Calculated properties

Crystal	Space group	Case	lab value	Method	Remark	Volume [Å³/atom]
indium niobium oxide (InNbO4)	P2/c	-	volume 11.96 Å³/atom (diffraction)	HSE06	-	12
cesium thallium oxide (CsTlO2)	R-3m	(0001) in-plane biaxial strain of -2.25%	-	r²SCAN+D3(BJ)-ATM	-	18
Ti2Ni intermetallic	I4/mmm	(001) in-plane biaxial strain of +1.2%	unstrained Ti2Ni (Fd-3m): volume 15.11 Å³/atom (diffraction)	PET-OMAD-S (machine-learned potential)	-	14
SnCs2BrI3	Immm	-	-	r²SCAN	-	50
Zr2LiAu intermetallic	P4/mmm	-	-	PET-MAD-S 1.6 (machine-learned potential)	doubtful: it relaxed to a cell whose proportions differ from the given one's by over 8%	19
Ta2NbN3	P-62c	-	-	PET-OMat-S (machine-learned potential)	-	12
O	P42/mnm	at p = 1.5 GPa	-	r²SCAN+D3(BJ)	doubtful: two programs disagree under rVV10	15
Hg4CdSe2Te3	I-4m2	-	-	Stillinger-Weber (force field)	-	31
TiSi4C5	I-4	(001) in-plane biaxial strain of +2.4%	-	r²SCAN	-	11
HgCdSTe	Pmm2	-	-	Stillinger-Weber (force field)	-	29
RuCoNiAl3 intermetallic	P4mm	(110) in-plane biaxial strain of +1%	-	HSE03	-	12
calcium telluride (CaTe)	P63/mmc	-	CaTe (Fm-3m): volume 31.93 Å³/atom (diffraction)	AM05	-	32